Ca3Ga2P4 (space group C2/c) by r2SCAN+rVV10 => mass per unit volume 3.21 g/cm3, ΔE vs. competing phases -2 meV per atom, cohesive energy (E_coh) 4.04 eV atom⁻¹; vs observed: density = 3.174 g/cm³ (monoclinic, single crystal, 200 K, X-ray density)
AgIn2SbTe2 (space group I-4m2) by r2SCANh => formation energy per atom -0.4 eV atom⁻¹
MgBe2Se3 (space group Cmc21) by r2SCAN+rVV10 => calculated smallest direct gap 4.01 eV
G-type La2Si2O7 by r2SCAN meta-GGA => elongation of the equilibrium crystal shape 1.13, flatness of the minimum-surface-energy crystal shape 1.41, proportion of the equilibrium particle surface occupied by the dominant facet type 24 %, average surface energy γ_avg of the Wulff particle 1.08 J m-2, energy of formation for a particle 5 nanometres in size -3.358 eV atom⁻¹, ECS sphericity 0.91
perovskite GdNiO3 (space group Pnma) by r2SCAN+U (remark: the magnetic order is undecided) => maximum atomic magnetic moment μ_max 6.86 μB, μ_0M_s 1.72 T, magnetic energy difference ΔE = E_other − EFM (lowest-energy other order) 1 meV per magnetic atom; vs observed: saturation moment per atom = 1.5 μB (powder, in a saturating field, 2 K, magnetization to 14 T)
(100) ZrSi2O6 surface (space group C2/c), against: InP by band alignment (HSE06, as a correction to r2SCAN) => HSE06 CBO vs. InP 1.37 eV, Ev(InP) − Ev at the HSE06 level 4.06 eV, barrier height min(Φe, Φh) from InP at the HSE06 level 1.37 eV
(0001) Ti3Ir3Al2 surface (space group R3m) by GGA-PBEsol => E_surf 1.9 J m-2
CdGeAsP (space group I212121) by r2SCAN+rVV10 => formation energy per atom -0.1 eV atom⁻¹